Computed values

Within TM, ordered Na0.5Li0.5AlO2 (space group R-3m, No. 166) (2/2 superlattice) (remark: doubtful: it includes the strain energy of another functional's geometry) is found to have an E_f of -2.74 eV atom⁻¹.
ordered Zr1.5Ti0.5VC3 (space group P3m1, No. 156) was studied in vdW-DF-C09 (remark: doubtful: it includes the strain energy of another functional's geometry), where its E_f equals -0.78 eV atom⁻¹.
CsInH4 (space group F-43m, No. 216) was studied in DFT-HSE06, where its E_f equals -0.08 eV atom⁻¹.
Ca2HFCl2 (space group P-4m2, No. 115) was studied in DFT-HSE06, where its lowest q = 0 optical phonon frequency ν_opt (minus sign if imaginary) equals 137.6 cm-1.
Within DFT-HSE06, LiInGeF6 (space group P312) is found to have an E_f of -2.56 eV atom⁻¹.
Within HSE12+SOC, hexagonal tungsten carbide (remark: without LO-TO splitting) is found to have a highest-frequency Γ mode without LO–TO splitting of 658 cm-1.
V4B2SnGe (space group P-6m2) was studied in r²SCAN-L, where its volume per atom equals 13.2 A^3/atom.
Within DFT-r2SCAN, wurtzite-derived Zn3MoN4 is found to have a cell length a of 6.499 Å, a unit cell dimension b of 5.622 Å, a unit-cell parameter c of 5.296 Å, a density ρ of 5.974 g/cm^3 and an average distance from each atom to its closest neighbor of 1.922 Å. Experiment gives it a = 6.549, b = 5.673, c = 5.311 Å (295 K, diffraction, on the paper's own axes).
Within r²SCAN+D4, ordered HgAs1.25P0.75 (space group P1, No. 1) (remark: doubtful: it includes the strain energy of another functional's geometry) is found to have an E_f of 0.05 eV atom⁻¹.
Within DFT-HSE06, ordered AgGaSe0.5S0.5Te (space group C2, No. 5) is found to have a volume per atom of 27.0 A^3/atom.
Na2IrNi (space group R3m, No. 160) was studied in r²SCAN+D3(BJ), where its density ρ equals 6.857 g/cm^3, its average distance from each atom to its closest neighbor equals 2.581 Å, its cell length a equals 4.098 Å, its unit-cell parameter c equals 14.83 Å and its ⟨d⟩ from the Na site to its 6 NNs equals 2.861 Å.
VPbO2 (space group R-3m, No. 166) (-1% uniaxial strain parallel to [11-20]) was studied in DFT (LDA), where its density of states N(E) averaged over approximately EF ± 0.2 eV equals 0.948 states/eV per atom, its average band velocity magnitude at EF equals 2.229 10⁵ m/s, its spin polarisation in the vicinity of the Fermi level equals 89.70 % and its largest atomic spin magnetic moment equals 1.669 μ_B.
Ca2Cu3Sn (space group R-3m, No. 166) was studied in MS2, where its density of states N(E) averaged over approximately EF ± 0.2 eV equals 0.441 states/eV per atom.
Within DFT-HSE06, fct iron platinum (at 6 GPa) is found to have a volume per atom of 13.8 A^3/atom. Measurements on FePt (P4/mmm) at ambient pressure find a volume of 13.80 Å³/atom (diffraction).
Within PET-OMat-S (machine-learned potential), NiGaGe (space group P4/nmm, No. 129) is found to have a Γ-point frequency of the computational cell's topmost phonon branch of 262.2 cm-1.
Ca2Au3Ga (space group Pmm2, No. 25) was studied in DFT-PBEsol, where its volume per atom equals 21.5 A^3/atom.
Within PBEsol+DMFT, ZrTiNiSi3 (space group Amm2, No. 38) is found to have a largest paramagnetic-state d-shell local moment at long times of 0.174 μ_B, a largest unscreened (instantaneous) d-shell local moment of 1.638 μ_B and a quasiparticle mass enhancement factor m*/mb of 1.195.
Within DFT (LDA), NaLiSnO3 (space group C2) is found to have an average electron effective mass of 0.40 m_0.
La2PtCu (space group Amm2) was studied in WC, where its density of states N(E) averaged over approximately EF ± 0.2 eV equals 0.961 states/eV per atom and its average band velocity magnitude at EF equals 3.680 10⁵ m/s.
Within DFT-r2SCAN, VTiGe (space group P-62m, No. 189) is found to have a density ρ of 6.273 g/cm^3, an average distance from each atom to its closest neighbor of 2.552 Å, a cell length a of 6.841 Å, a unit-cell parameter c of 3.359 Å and a ⟨d⟩ from the V site to its 11 NNs of 2.818 Å.
CrSbF6 (space group R-3, No. 148) was studied in DFT-HSE06 (remark: doubtful: it relaxed to a cell whose proportions differ from the given one's by over 8%), where its calculated bandgap energy equals 4.35 eV.
ScZrAuZn (space group P4mm, No. 99) was studied in DFT-r2SCAN, where its cell length a equals 3.339 Å, its unit-cell parameter c equals 6.797 Å, its density ρ equals 8.734 g/cm^3 and its average distance from each atom to its closest neighbor equals 2.874 Å.
Within r²SCANh, In4N3P (space group P-43m) (remark: doubtful: the run may have ended in a false, metastable or unconverged electronic or spin state) is found to have a calculated bandgap energy of 0.21 eV.
V5Ru (space group Cmmm, No. 65) ((100) biaxial strain, ε = -0.75%) was studied in HISS+SOC, where its calculated bandgap energy equals 0.00 eV.
Within MACE-MPA-0 (machine-learned potential), Zr2RuCo3 (space group R-3m, No. 166) is found to have a bulk modulus of 172 GPa.
Sc2GeSb2Te7 (space group P-3m1) (+2% biaxial strain in the (0001) plane, other dimensions held) was studied in DFT-HSE06, where its calculated bandgap energy equals 0.83 eV.
delafossite PdCoO2 (space group R-3m) (+2.4% biaxial strain in the (0001) plane, other dimensions held) was studied in DFT-r2SCAN, where its lowest q = 0 optical phonon frequency ν_opt (minus sign if imaginary) equals 160.2 cm-1.
Within optPBE-vdW, CoPS (space group P213) is found to have a volume per atom of 13.6 A^3/atom.
Within DFT-r2SCAN, zirconium dioxide (space group P42/nmc, No. 137) (applied [100]–[001] shear of +4.5%) is found to have a lowest q = 0 optical phonon frequency ν_opt (minus sign if imaginary) of 109.8 cm-1, an isotropic average of the lattice thermal conductivity tensor at 300 K of 5.508 W/(m K), an in-plane (⊥ c) lattice thermal conductivity at 300 K of 6.069 W/(m K), a c-axis component of the lattice thermal conductivity tensor at 300 K of 4.385 W/(m K) and an average lattice thermal conductivity of the isotopically pure crystal at 300 K of 5.526 W/(m K). When unstrained ZrO2 (P42/nmc) is measured, the thermal conductivity is 2.3 W/(m K) (TZP ceramic). When unstrained ZrO2 (tetragonal, P42/nmc) is measured, the thermal conductivity is 3 W/(m K) (ceramic, yttria-stabilised (Y-TZP)).
Within rMS-RPBEl, LaGaSe2 (space group P21) is found to have an E_f of -1.32 eV atom⁻¹.
ordered Na0.5Li0.5NbO3 (space group R3, No. 146) was studied in PBE0-1/3, where its calculated bandgap energy equals 7.15 eV.
Within PET-MAD-S 1.6 (machine-learned potential), SiC (space group Imm2) is found to have a lowest q = 0 optical phonon frequency ν_opt (minus sign if imaginary) of 282.4 cm-1, an isotropic average of the lattice thermal conductivity tensor at 300 K of 240.5 W/(m K) and an average lattice thermal conductivity of the isotopically pure crystal at 300 K of 263.2 W/(m K). In experiments on SiC (6H, P63mc), the thermal conductivity is 4.9 W/(cm K) (298 K).